When Ru4Nb3Ta in Cmmm, orthorhombic is calculated with PET-MAD-S 1.6 (machine-learned potential), the bulk modulus is 205 GPa. We ran PBEsol on Al3ScN4 in Pm-3m, cubic and found that its bulk modulus is 242 GPa. When Si2CSn in I-42d is calculated with LDA, the bulk modulus is 121 GPa. We ran SevenNet-l3i5 (machine-learned potential) on Sc2TaNbO8 in P2 and found that its bulk modulus is 169 GPa. When CuCo in C2/m, monoclinic is calculated with MEAM (force field), the bulk modulus is 171 GPa. We ran r2SCAN on Ga3InP2As2 in Pm, monoclinic and found that its bulk modulus is 74 GPa. We ran PET-OMat-S (machine-learned potential) on Al2Ga2PN3 in Fmm2, orthorhombic and found that its bulk modulus is 139 GPa. When ScInGa2O6 in R3 is calculated with PBE, the bulk modulus is 163 GPa. When Si3GeSn2 in P3m1, trigonal is calculated with PET-OMAD-S (machine-learned potential), the bulk modulus is 62 GPa. When InGaSe2 in P63mc is calculated with SevenNet-l3i5+D3(BJ) (machine-learned potential), the bulk modulus is 31 GPa. We ran rigid-ion Morse (force field) on ZrTiGe2O8 in Immm and found that its bulk modulus is 263 GPa. We ran PBE+D3(BJ) on BiSbSeTe2 in R3m, rhombohedral and found that its bulk modulus is 40 GPa. When GaAl4As5 in Imm2 is calculated with MACE-MPA-0 (machine-learned potential), the bulk modulus is 81 GPa. We ran PET-OMat-S (machine-learned potential) on In2CTe in R3m, rhombohedral and found that its bulk modulus is 44 GPa. When AlGaIn2Sb3As in Pm, monoclinic is calculated with PET-OMAD-S (machine-learned potential), the bulk modulus is 48 GPa. We ran LDA on NiCoFe2 in P4/mmm, tetragonal and found that its bulk modulus is 221 GPa. When AlB2-type HfB2 in P6/mmm is calculated with PBEsol, the bulk modulus is 262 GPa. Experiment gives it a bulk modulus of 282 GPa (powder, radial X-ray diffraction under pressure). We ran PBEsol on RuTi2Sr3O9 in P-3m1, trigonal and found that its bulk modulus is 190 GPa. When In2SbAs in P-4m2, tetragonal is calculated with PBE, the bulk modulus is 42 GPa. We ran PBE on ScYN2 in C2 and found that its bulk modulus is 174 GPa. We ran MACE-MPA-0 (machine-learned potential) on ZnCd5S2Se4 in R3 and found that its bulk modulus is 45 GPa. We ran SevenNet-l3i5+D3(BJ) (machine-learned potential) on Hg3Sb2S2Cl8 in C2/m, monoclinic and found that its bulk modulus is 26 GPa. When InGa2Al2P5 in R3m is calculated with PBEsol, the bulk modulus is 81 GPa. When MgZn3O4 in Pm-3m is calculated with r2SCAN, the bulk modulus is 186 GPa.